Computed values

* SnSiO4 (C2, #5), -1% equibiaxial strain in (001): PBE lattice constant a 5.266 Å, lattice constant b 9.335 Å, lattice constant c 9.034 Å, density 3.153 g/cm³, mean distance to the nearest neighbour 1.708 Å, shortest distance from Si to its first shell of neighbours 1.622 Å
* Na2TiWO6 (R3, #146): PBE volume 11.6 Å³ per atom
* SnGeSb4Te8 (C2/m, #12): HSE06@PBE (remark: doubtful: the step to a band edge, which was taken from another method's bands, may not hold here) calculated band gap 0.34 eV
* HfGeSi2O8 (P3m1, #156): PBE hole mass (harmonic mean over directions) 1.790 m_e
* double perovskite Ba2FeMoO6 (Fm-3m), +1.5% uniaxial strain along [111], other dimensions held: PET-OMat-S (machine-learned potential) energy relative to the unstrained cell 1.901 meV/atom, uniaxial stress, positive in tension 2.886 GPa
* TiCoNi2Al2 (P3m1, #156), +2% equibiaxial strain in (0001): WC density of states within about 0.2 eV of the Fermi level 0.813 states/eV per atom, energy relative to the unstrained cell 10.95 meV/atom, mean in-plane stress, positive in tension 7.241 GPa
* KNbSe2 (P63/mmc): PBE volume 23.3 Å³ per atom; vs expt.: volume = 22.34 Å³/atom (diffraction)
* Hg5S2Se2Te (I-4m2, #119): PET-OMAD-S+D3(BJ) (machine-learned potential) formation energy -0.14 eV per atom
* Ti2GeSi3 (C222, #21), uniaxially strained by -1.2% along [001]: PBE lattice constant a 4.876 Å, lattice constant b 8.647 Å, lattice constant c 8.275 Å, density 4.809 g/cm³, mean distance to the nearest neighbour 2.569 Å, shortest distance from Ge to its first shell of neighbours 2.574 Å
* Pt3NiSi4 (Pm, #6), -1% equibiaxial strain in (001): PET-MAD-S 1.6 (machine-learned potential) volume 14.2 Å³ per atom
* rocksalt titanium mononitride: revTPSS volume 9.5 Å³ per atom; vs expt.: volume = 9.49 Å³/atom (diffraction)
* RuCo2NiSi8 (Cmmm, #65): PBE density of states within about 0.4 eV of the Fermi level 0.335 states/eV per atom
* Zn2SnSiO6 (R3), -2.4% biaxial strain in the (0001) plane: r2SCAN electron effective mass 0.30 electron masses
* GaAl (C2/m): r2SCAN lattice constant a 9.624 Å, lattice constant b 2.923 Å, lattice constant c 4.795 Å, density 4.859 g/cm³, mean distance to the nearest neighbour 2.799 Å, β of the conventional cell 101.5 °
* nickel disilicide (Fm-3m, #225): r2SCAN density of states within about 0.2 eV of the Fermi level 0.272 states/eV per atom, mean Fermi velocity 6.679 10⁵ m/s
* TiSnAs2Se2 (Imm2), on the lattice of TiSnAs2Te2: optB88-vdW density of states within about 0.2 eV of the Fermi level 0.785 states/eV per atom